bcc K: calculated and measured properties

### C44
| source | value | notes |
|---|---|---|
| lab | 1.9 GPa | cubic, single crystal, 298 K, adiabatic |
| lab | 1.88 GPa | bcc, single crystal, 295 K, adiabatic |
| vdW-DF3-opt2 | 2.9 GPa | calculated |
| MACE-MPA-0 (machine-learned potential) | 1.61 GPa | calculated |
| DFT (r2SCAN) | 2.65 GPa | calculated |
| r2SCAN+D3(BJ)+SOC | 2.73 GPa | calculated |
| PBE+D4 | 3.03 GPa | calculated |
| vdW-DF-cx | 2.7 GPa | calculated |
| vdW-DF | 4.07 GPa | calculated |
| hybrid DFT (HSE06) | 2.7 GPa | calculated |
| DFT (LDA) | 3.2 GPa | calculated |
| DFT-PBEsol | 2.89 GPa | calculated |
| revPBE | 2.49 GPa | calculated |
| HSEsol | 2.8 GPa | calculated |
| optB86b-vdW | 2.9 GPa | calculated |
| DFT-PBE | 2.72 GPa | calculated |

### Lattice constant a
| source | value | notes |
|---|---|---|
| lab | 5.344 Å | bcc, 298 K |
| r2SCAN+D4 | 5.326 Å | calculated |
| vdW-DF3-opt2 | 5.17 Å | calculated |
| hybrid DFT (HSE06) | 5.324 Å | calculated |
| DFT (r2SCAN) | 5.346 Å | calculated |
| PBE0 | 5.329 Å | calculated |
| r2SCAN+D3 | 5.292 Å | calculated |
| DFT-PBEsol | 5.214 Å | calculated |
| BLYP | 5.328 Å | calculated |
| rVV10 | 5.135 Å | calculated |
| DFT-PBE | 5.267 Å | calculated |
| r2SCAN+rVV10 | 5.306 Å | calculated |
| HSE06+D3 | 5.152 Å | calculated |
| B3LYP | 5.321 Å | calculated |
| DFT (LDA) | 5.042 Å | calculated |

### Bulk modulus
| source | value | notes |
|---|---|---|
| lab | 3.2 GPa | bcc, 298 K |
| lab | 3.1 GPa | bcc, 298 K |
| lab | 3.18 GPa | bcc |
| DFT (r2SCAN) | 3.49 GPa | calculated |
| r2SCAN+D3 | 3.63 GPa | calculated |
| DFT-PBEsol | 3.74 GPa | calculated |
| DFT-PBE | 3.63 GPa | calculated |
| DFT (LDA) | 4.51 GPa | calculated |
| PBEsol, Reuss's bound at 300 K, on the crystal relaxed again in that | 3.02 GPa | calculated |
| WC | 3.44 GPa | calculated |
| r2SCAN, Reuss's bound at 300 K | 2.9 GPa | calculated |
| hybrid DFT (HSE06) | 3.52 GPa | calculated |
| rVV10 | 4.26 GPa | calculated |
| revPBE | 3.14 GPa | calculated |
| r2SCAN+rVV10 | 3.6 GPa | calculated |
| PET-OMat-S (machine-learned potential) | 3.95 GPa | calculated |
| r2SCAN+D3(BJ) | 3.62 GPa | calculated |

### C11
| source | value | notes |
|---|---|---|
| lab | 4.16 GPa | 6 K |
| lab | 3.71 GPa | single crystal, 298 K |
| lab | 3.7 GPa | cubic, single crystal, 295 K |
| lab | 3.69 GPa | bcc, single crystal |
| optB86b-vdW | 4.3 GPa | calculated |
| SevenNet-0 (machine-learned potential) | 2.3 GPa | calculated |
| PBE+D3 | 4.8 GPa | calculated |
| PBE+D3(BJ) | 4.75 GPa | calculated |
| r2SCAN+D4 | 4.1 GPa | calculated |
| DFT (r2SCAN) | 4 GPa | calculated |
| optB88-vdW | 4.97 GPa | calculated |
| r2SCAN+D3(BJ)+SOC | 4.26 GPa | calculated |
| DFT-PBEsol | 4.21 GPa | calculated |
| DFT-PBE | 4.08 GPa | calculated |
| hybrid DFT (HSE06) | 4 GPa | calculated |
| PET-OMAD-S (machine-learned potential) | 1.22 GPa | calculated |
| AM05 | 9.86 GPa | calculated |
| DFT (LDA) | 5 GPa | calculated |

### Band gap
| source | value | notes |
|---|---|---|
| lab | 0 eV | bcc, a metal, no gap |
| BLYP | 0.00 eV | calculated |
| DFT (r2SCAN) | 0.00 eV | calculated |
| TPSS | 0.00 eV | calculated |
| AM05 | 0.00 eV | calculated |
| SCAN | 0.00 eV | calculated |
| RPBE | 0.00 eV | calculated |
| LDA (VWN) | 0.00 eV | calculated |
| DFT-PBE | 0.00 eV | calculated |
| hybrid DFT (HSE06) | 0.00 eV | calculated |
| DFT-PBEsol | 0.00 eV | calculated |
| r2SCAN+rVV10 | 0.00 eV | calculated |
| WC | 0.00 eV | calculated |
| DFT (LDA) | 0.00 eV | calculated |
| vdW-DF2 | 0.00 eV | calculated |

### Longitudinal speed of sound
| source | value | notes |
|---|---|---|
| lab | 2.23 km/s | 298 K |
| lab | 2600 m/s, or 2.6 km/s | - |
| lab | 2.275 km/s | 298 K, quasi-isotropic |
| PBE+D3(BJ) | 2.547 km/s | calculated |
| rev-vdW-DF2 | 2.42 km/s | calculated |
| vdW-DF3-opt2 | 2.46 km/s | calculated |
| DFT (LDA) | 2.53 km/s | calculated |
| r2SCAN+D3 | 2.49 km/s | calculated |
| DFT-PBEsol | 2.45 km/s | calculated |
| SevenNet-0 (machine-learned potential) | 2.515 km/s | calculated |
| optB88-vdW | 2.46 km/s | calculated |
| DFT (r2SCAN) | 2.47 km/s | calculated |
| revPBE+D3 | 2.57 km/s | calculated |
| r2SCAN+D4 | 2.47 km/s | calculated |
| revPBE | 2.39 km/s | calculated |
| r2SCAN+rVV10 | 2.48 km/s | calculated |
| DFT-PBE | 2.44 km/s | calculated |